Q: What does HSE06 give for ordered In0.5Al0.5F2 (Imma, No. 74)?
A: The computed E_g (direct) is 1.91 eV.

Q: What does HSE06 give for NaN5 (C2/c)?
A: The computed E_g (direct) is 7.48 eV.

Q: What does r2SCAN+U give for CuTaO3 (C2/m, No. 12)?
A: The computed E_g (direct) is 2.28 eV.
In experiments on CuTaO3 (R-3c), the band gap is 2.23 eV (powder, diffuse reflectance).

Q: What does HSE06 give for AgBSe2 (Pna21, No. 33)?
A: The computed E_g (direct) is 2.74 eV.

Q: What does r2SCAN+U give for CuBO3 (Pnma, No. 62)?
A: The computed E_g (direct) is 0.46 eV.

Q: What does HSE06 give for Cs2Tl8Al10HfGe9O40 (P-4, No. 81)?
A: The computed E_g (direct) is 4.78 eV, the calculated density is 4.50 g/cm3 and the formation energy ΔE_cp relative to the most competing phases is 21 meV per atom.

Q: What does r2SCAN+U give for Ni2CrVO6 (R3, No. 146)?
A: The computed E_g (direct) is 1.56 eV.

Task: estimate the r2SCAN+U result for Fe2OF3 (Amm2, No. 38).
Answer: computed E_g (direct) 2.29 eV